Calculated properties

| compound | space group | functional | K0 [GPa] | measured |
|---|---|---|---|---|
| Sr3Sc2O5Se | P4/mmm | r2SCAN meta-GGA | 91 | - |
| ReO3-type CaZrF6 | - | r2SCAN meta-GGA | 61 | bulk modulus 37 GPa (300 K) |
| Cr3ReO8 | P-3m1, trigonal | r2SCAN meta-GGA | 185 | - |
| CaVSi2O6 | C2/c, monoclinic | r2SCAN+U | 117 | - |
| CaIrAs | P2_13, cubic | r2SCAN+rVV10 | 99 | - |
| YRhZn | Pnma | r2SCAN meta-GGA | 110 | - |
| Ti3W4B8 | Imm2, orthorhombic | r2SCAN meta-GGA | 307 | - |
| β-CrPO4 | - | r2SCAN+U | 133 | - |